Computed values

## monoclinic O2Zr
DFT-LDA results
calculated smallest valence-to-conduction band separation at the same k-point: 3.66 eV
observed: smallest direct gap = 5.3 eV (monoclinic, electron energy loss spectroscopy)

## B3Cd4GdO10 [Cm, monoclinic]
HSE06+D3 results
volume: 11.8 Å3/atom
observed: volume = 12.04 Å³/atom (293 K, diffraction)

## B6ClK3O10 [R3m, rhombohedral]
r2SCANh results
calculated smallest valence-to-conduction band separation at the same k-point: 6.89 eV

## Mn2Nb [P63/mmc, hexagonal]
PBE+D3 results
volume: 12.9 Å3/atom

## Tl2TeI6 [P21/c]
BEEF-vdW results
heat of formation: -0.42 eV per atom

## Hg2O4S [P2/c, monoclinic]
RPBE results
volume: 22.1 Å3/atom
observed: volume = 16.61 Å³/atom (diffraction)

## Ca2MgSi2O7 [P-421m]
BLYP results
volume: 13.4 Å3/atom
observed: volume = 12.81 Å³/atom (300 K, diffraction)

## KY(TeO3)2 [Pnma]
rev-vdW-DF2 results
volume: 17.2 Å3/atom
observed: volume = 17.39 Å³/atom (298 K, diffraction)

## Co2TiSi [Fm-3m]
revPBE results
volume: 12.1 Å3/atom

## hambergite (BBe2HO4)
PBE+D3 results
static dielectric constant ε0: 4.9

## NaO6ScSe2 [Pnma, orthorhombic], geometry: r2SCAN
G0W0@r2SCAN results
calculated smallest valence-to-conduction band separation at the same k-point: 6.65 eV
observed: optical gap = 5.5 eV (298 K, UV-vis diffuse reflectance)

## alpha-SrSiO3 [C2/c]
rev-vdW-DF2 results
unit-cell edge length a: 12.345 Å
lattice parameter b: 7.151 Å
c-axis length: 10.935 Å
angle between the a and c axes: 111.53 deg
observed: a = 12.305, b = 7.129, c = 10.861 Å (single crystal, single-crystal diffraction, on the paper's own axes)

## D03 Fe3Ga [Fm-3m]
r2SCAN+rVV10 results
volume: 12.0 Å3/atom
observed: Fe3Ga (Pm-3m): volume = 12.67 Å³/atom (diffraction)

## Ba2BiFeS5 [Pnma, orthorhombic]
r2SCANh results
volume: 27.2 Å3/atom
observed: volume = 26.52 Å³/atom (293 K, diffraction)

## vacancy-ordered double perovskite Br6Cs2Te
HSE06, corrected for spin-orbit coupling results
calculated band gap Eg: 2.68 eV
observed: optical gap = 2.2 eV (optical)

## GaZr2 [I4/mcm, tetragonal]
PET-MAD (a learned potential that was trained on r2SCAN), at its own relaxed structure and not DFT's results
heat of formation: -0.56 eV per atom
observed: formation enthalpy = -160.2 kJ/mol (powder, high-temperature direct synthesis calorimetry)

## defect chalcopyrite Ga2S4Zn
rev-vdW-DF2 results
calculated band gap Eg: 2.22 eV

## B3Cd4O10Y [Cm, monoclinic]
SCAN results
unit-cell edge length a: 7.908 Å
lattice parameter b: 15.698 Å
c-axis length: 3.483 Å
angle between the a and c axes: 99.95 deg

## ReO3-type F3Sc
revTPSS results
second-order elastic constant C33: 245 GPa
second-order elastic constant C44: 18.0 GPa
second-order elastic constant C66: 18.0 GPa

## EuO [Fm-3m]
BLYP results
unit-cell edge length a: 5.143 Å
observed: a = 5.143 Å (rock-salt)

## hexagonal GaN
PBE0 results
heat of formation: -0.57 eV per atom
observed: formation enthalpy = -130 kJ/mol (a quantity whose measured values have been debated)

## rhombohedral I3Sb [R-3, rhombohedral]
OFR2 results
volume: 41.3 Å3/atom
observed: volume = 42.20 Å³/atom (diffraction)

## hcp Y [P63/mmc]
r2SCANh results
unit-cell edge length a: 3.646 Å
c-axis length: 5.907 Å
observed: a = 3.64, c = 5.744 Å (hcp)

## antifluorite Na2O
r2SCANh results
calculated smallest valence-to-conduction band separation at the same k-point: 3.41 eV